Volume: calculated and measured

Rb2ZrF6 (P-3m1). Calculations give 18.57 Å³/atom with B3LYP, 16.99 Å³/atom with HSE06+D3, 18.1 Å³/atom with HSE06, 18.53 Å³/atom with PBE, 18.09 Å³/atom with PBE0, 17.22 Å³/atom with r²SCAN+U, 19.24 Å³/atom with BEEF-vdW and 17.11 Å³/atom with PBEsol. In the lab it is 17.60 Å³/atom (diffraction).

Li2Sn5 (P4/mbm). Calculations give 22.87 Å³/atom with PET-OMAD-S (machine-learned potential), 23.49 Å³/atom with PET-MAD-S 1.6 (machine-learned potential), 22.93 Å³/atom with PBEsol, 24.2 Å³/atom with PBE, 23.46 Å³/atom with r2SCAN, 23.28 Å³/atom with AM05, 23.8 Å³/atom with vdW-DF-cx and 23.99 Å³/atom with PET-OMat-S (machine-learned potential). Measurements give 23.56 Å³/atom (diffraction).

K2Hg3Ge2S8 (Aea2). Calculations give 26.51 Å³/atom with r2SCAN and 25.46 Å³/atom with r²SCAN+rVV10. Measurements give 25.17 Å³/atom (293 K, diffraction).

C6H8Cl2N4S2 (P21/c). Calculations give 11.39 Å³/atom with r²SCAN+rVV10. Experiment gives 12.05 Å³/atom (298 K, diffraction).

Li3Sb (P63/mmc). Calculations give 17.62 Å³/atom with HSE06+D3, 19.81 Å³/atom with PET-OMat-S (machine-learned potential) and 18.3 Å³/atom with LDA. In the lab it is 19.88 Å³/atom (diffraction).

rhombohedral TiF3 (R-3c). Calculations give 13.97 Å³/atom with r²SCAN+D4, 15.86 Å³/atom with RPBE, 15.68 Å³/atom with BLYP, 15.12 Å³/atom with rev-vdW-DF2, 15.17 Å³/atom with PBE+D3, 15.31 Å³/atom with HSE06, 15.02 Å³/atom with MS2 and 15.28 Å³/atom with PBE0. Experiment gives 14.53 Å³/atom (diffraction).

Cs3AlTe3 (P21/c). Calculations give 44.32 Å³/atom with r²SCAN+rVV10 and 46.61 Å³/atom with r2SCAN. Experiment gives 44.95 Å³/atom (293 K, diffraction).

C10H7Br3N2O (P-1). Calculations give 12.24 Å³/atom with r²SCAN+rVV10. Experiment gives 12.64 Å³/atom (93 K, diffraction) and 12.64 Å³/atom (93 K, diffraction).